DFT results

Crystal & Symmetry & measured & Method & Result \\
\hline
LaOI (lanthanum oxide iodide) & P4/nmm, #129 & band gap = 4.82 eV (powder, diffuse reflectance) & HSE06 hybrid DFT & calculated minimum direct energy gap 4.56 eV \\
BeCuLi$_4$Ge$_2$ & P-6m2, #187 & - & r2SCAN meta-GGA & D$_{calc}$ 3.43 g cm⁻³; energy relative to the most stable decomposition products 36 meV/atom; cohesion energy 3.01 eV atom⁻¹; DOS(E$_F$) 0.14 per eV per atom \\
BaNa$_2$Rb$_2$P$_2$ & R-3m, #166 & - & r2SCAN+rVV10 & calculated band-gap energy 1.1 eV \\
BaAlF5 & P212121 & density = 4.53 g/cm³ (α, orthorhombic, powder) & r2SCAN meta-GGA & D$_{calc}$ 4.59 g cm⁻³; energy relative to the most stable decomposition products -6 meV/atom; cohesion energy 5.50 eV atom⁻¹ \\
BiClF$_2$ & Cm, #8 & - & vdW-DF-cx & D$_{calc}$ 5.68 g cm⁻³; energy relative to the most stable decomposition products 82 meV/atom \\
YbThC$_2$H$_2$ & Cm, #8 & - & r2SCAN meta-GGA & energy relative to the most stable decomposition products 56 meV/atom; DOS(E$_F$) 0.39 per eV per atom \\
WNa$_4$O$_5$ & I4, #79 & - & r2SCAN meta-GGA & calculated band-gap energy 4.1 eV \\
SbAsO$_4$ & P2$_1$/m, #11 & - & r2SCAN, of the electrons alone, at long wavelengths & refraction index 1.938; birefringence magnitude 0.271 \\
Ni$_3$Bi$_4$Se$_3$ & R-3m, #166 & - & r2SCAN meta-GGA & RMS Fermi velocity v$_F$,rms 4.44 10⁵ m/s; intermediate-to-minimum plasma frequency ratio 1.2 \\
Sn2GeBr6 & C2/m & - & r2SCAN+rVV10 & D$_{calc}$ 4.95 g cm⁻³; energy relative to the most stable decomposition products 3 meV/atom; cohesion energy 2.95 eV atom⁻¹ \\
ordered Mg$_{0.5}$Zn$_{0.5}$Se & I-42d, #122 & - & r2SCAN+rVV10 & magnetic moment 0.0 μ_B/atom \\
KInCl3F & P6322 & - & r2SCAN meta-GGA & magnetic moment 0.0 μ_B/atom \\